DFT results

According to DD-PBE0, silver-site tantalum (Ta(Ag)) (site 1 of 2) in orthorhombic Ag3PS4 (Pmn2_1) (1 in 12) has a computed widest gap near the Fermi level of 1.436 eV and a computed gap between filled and empty levels of 1.436 eV. Measurements on undoped Ag3PS4 (Pmn21) find an optical gap of 2.43 eV (at room temperature, by diffuse reflectance).
At the r2SCAN+D3(BJ)-ATM level, neutral interstitial lithium (Li(i)) in monoclinic MgVO2 (C2/m) (32-atom cell, from the pure elements) shows a defect formation energy of 5.24 eV.
According to MS1, arsenic-site germanium (Ge(As)) in tetragonal Sr2As (I4/mmm) (1 in 10) has a net spin moment of the cell of 1 μB and a largest spin moment on one atom of 0.034 μB.
At the r2SCAN+D3(BJ) level, hexagonal ScPo(11-20) surface (P6_3/mmc) (4.0 Å film) shows a work function of 3.71 eV.
According to MACE-MPA-0 (machine-learned potential), SrRu2O6 (P-31m) has a volume of 14.5 Å³/atom.
At the sX-LDA level, germanium-site tellurium (Te(Ge)) in chalcopyrite-type ZnGeP2 (1 in 8) shows a computed widest gap near the Fermi level of 0.253 eV and a computed gap between filled and empty levels of 0.000 eV. In experiments on undoped ZnGeP2 (chalcopyrite, I-42d), the band gap is 2.2 eV (298 K).
At the rVV10 level, a neutral germanium-on-tin antisite defect (Ge(Sn)) (site 2 of 2) in trigonal Sn2GeS3Se3 (P3m1) (36-atom cell) shows a computed gap between filled and empty levels of 0.065 eV.
According to EV93, the (11-20) surface of HgZn4Se2Te3 (R3m) (8.5 Å film) has a computed band gap of 1.68 eV.
According to DFT-PBEsol, trigonal Ir3Si2(11-20) surface (P-3m1) (4.0 Å film) has a surface energy of 2.59 J/m2.
At the OFR2 level, Heusler MnCu2In shows a net moment of 0.98 μB/atom. Experimentally, it has a saturation moment per atom of 1 μB.
According to DFT-PBEsol, tetragonal La4Bi3Te (I4/mmm) has a bulk modulus of 56 GPa.
At the r2SCAN+D3(BJ) level, monoclinic Hf3V2S10 (C2/m) shows a net moment of 0.13 μB/atom.
At the DFT-HSE06 level, BeZn3SeS3 (R3m) shows a volume of 19.2 Å³/atom.
At the DFT-r2SCAN level, orthorhombic Sc8BiSbTe6 (Fmm2) shows a density of states within about 0.4 eV of the Fermi level of 0.602 states/eV per atom and an energy of mixing from Sc4SbTe3 and Sc4BiTe3 in the Pmm2 structure of -0.299 meV/atom.
At the DFT-r2SCAN level, orthorhombic BaFeNiP2 (Imm2) shows a density of states within about 0.4 eV of the Fermi level of 0.517 states/eV per atom and a largest spin moment on one atom of 2.361 μB.
According to DFT-HSE06, gadolinium-site lanthanum (La(Gd)) (site 2 of 3) in B-Gd2O3 (1 in 12) has a computed widest gap near the Fermi level of 5.121 eV, a computed gap between filled and empty levels of 5.121 eV, a net spin moment of the cell of 77 μB and a largest spin moment on one atom of 6.860 μB. When Gd2O3 (C2/m) is measured, the optical gap is 5.1 eV (roughly, at an unstated temperature, by electron energy-loss spectroscopy, on a thinned polycrystal).
According to DFT-PBEsol, the neutral indium vacancy (V(In)) (8-fold site) in trigonal Mg7In2Ga (P3m1) (40-atom cell, from the pure elements) has a defect formation energy of 1.11 eV.
According to SG4, trigonal W2RuIr4Cu(11-20) surface (P3m1) (6.8 Å film) has a density of states within about 0.2 eV of the Fermi level of 1.048 states/eV per atom.
At the HSE03 level, MgMoO4 (P4/nbm) shows a mean electron mass of 1.22 m_e.
According to DFT-r2SCAN, tetragonal Pt4NiCu4(001) surface (I4/mmm) (3.7 Å film) has a density of states within about 0.2 eV of the Fermi level of 0.921 states/eV per atom, a spin polarisation near the Fermi level of -30.07 % and a largest spin moment on one atom of 1.151 μB.
At the DFT-PBEsol level, V substituting for Hf (next to 1 Hf, 12 Mn and 3 Nb) in Hf3NbMn8 (P3m1) (1 in 9) shows a lattice constant a of 4.791 Å, a lattice constant c of 7.927 Å, a mean distance from the doped site to its 16 nearest neighbours of 2.802 Å and a change in volume per atom of -1.469 %.
At the DFT-r2SCAN level, sulfur-site chlorine (Cl(S)) (next to 2 Hf and 1 Zr) in a sheet of HfZrTiS6 (8.33% Cl) (remark: doubtful) shows a net spin moment of the cell of 1 μB and a largest spin moment on one atom of 0.372 μB.
According to DFT-PBEsol, tetragonal TiNi4P2(001) surface (P4_2/mnm) (7.0 Å film) has a density of states within about 0.2 eV of the Fermi level of 0.847 states/eV per atom.
At the GFN1-xTB (tight binding) level, hexagonal Ti4SiN3 (P6_3/mmc) shows a shear modulus (Hill average) of 82.44 GPa, a Young's modulus (Hill average) of 217.7 GPa, an elastic constant C11 of 326.9 GPa, an elastic constant C12 of 145.9 GPa, an elastic constant C13 of 139.5 GPa and an elastic constant C33 of 311.8 GPa.
At the DFT (LDA) level, an isolated sheet of monoclinic Hf2ZrS4Se2 (C2) (3 layers) shows a computed band gap of 0.75 eV.
According to HSE06+D3(BJ), orthorhombic NbNiTe5 (Cmcm) has a density of states within about 0.4 eV of the Fermi level of 0.257 states/eV per atom.
At the DFT-HSE06 level, a neutral Sn interstitial in Ni7Sn8 (P2/m) (30-atom cell) shows a density of states within about 0.4 eV of the Fermi level of 0.267 states/eV per atom.
At the HSE12s level, silver-site indium (In(Ag)) (next to 10 Ag and 2 Au) in trigonal Au2Ag7 (P-31m) (1 in 21) (remark: doubtful) shows a density of states within about 0.4 eV of the Fermi level of 0.280 states/eV per atom.
According to DFT-r2SCAN, the neutral cerium vacancy (V(Ce)) in cubic Ce4Rh12Si (Im-3m) (34-atom cell) has a mean outward shift of the defect site's first shell of neighbours of -0.044 Å and a largest shift of a host atom of 0.139 Å.
At the DFT-HSE06 level, orthorhombic NaC(010) surface (Immm) (16.2 Å film) shows a computed band gap of 4.41 eV.
According to DFT-r2SCAN, monoclinic CaCd3Zn2N2As2 (Pm) has a density of 6.246 g/cm³, a mean distance to the nearest neighbour of 2.207 Å, a lattice constant a of 6.718 Å, a lattice constant b of 3.746 Å, a lattice constant c of 7.609 Å and a β of the conventional cell of 107.8 °.
According to rVV10, Al substituting for Zn in Cu2ZnSnO4 (Pmm2) (1 in 4) (remark: doubtful: the cells may be in different spin or electronic states, so their differences needn't come from the stated change) has a density of states within about 0.4 eV of the Fermi level of 0.274 states/eV per atom, a spin polarisation near the Fermi level of -10.56 % and a net spin moment of the cell of 2.251 μB.